DFT results

We ran GGA-PBEsol on YRu3GaBi [P-6m2] and found that its E$_f$ is 0.0 eV per atom. When Al$_4$As$_5$Ga$_4$P$_3$ [Pm, no. 6] is calculated with GGA-PBEsol, the lattice constant a is 6.822 Å, the cell parameter along the b axis is 3.941 Å, the c-axis lattice parameter is 12.96 Å, the volumetric mass density is 4.071 g/cm3, the mean nearest-neighbour distance is 2.397 Å and the cell angle beta (conventional cell) is 90.00 deg. When L12 Pd3Fe [Pm-3m] (+1.2% biaxial strain in the (001) plane) is calculated with GGA-PBE, the magnetic moment is 1.1 μ_B/atom. Measurements on unstrained Pd3Fe (Cu3Au type (L1_2), Pm-3m) find a saturation moment per atom of 0.975 μB. We ran MACE-MPA-0 (machine-learned potential) on ZrTa5N6 [C2/m] (remark: without LO-TO splitting) and found that its ω$_{max}$(Γ) is 573 cm-1. When Be$_2$IP [P3m1, no. 156] is calculated with PBE+D3(BJ), the lowest Γ-point phonon frequency excluding acoustic modes (imaginary reported as negative) is 72.23 cm-1, the orientationally averaged electronic relative permittivity ε$_r$,∞ is 6.507, the n$_∞$ (orientational average) is 2.551 and the signed birefringence (n$_ε$ − n$_ω$) is -0.067. When CdMg$_3$O$_6$Zn$_2$ [Cm, no. 8] (+1.5% [010] uniaxial strain) is calculated with GGA-PBEsol, the maximum first-shell bond length around zinc is 2.009 Å and the mean transverse strain ε$_{trans}$ is -0.558 %. When AlGaN$_2$ [P3m1, no. 156] is calculated with GGA-PBE, the cell volume per atom is 11 A^3/atom. We ran PBE0@PBE on Ga$_2$O$_3$ [C2/c, no. 15] and found that its calculated VBM–CBM gap is 4.9 eV. In the lab, Ga2O3 (beta, monoclinic, C2/m) shows a band gap of 4.85 eV.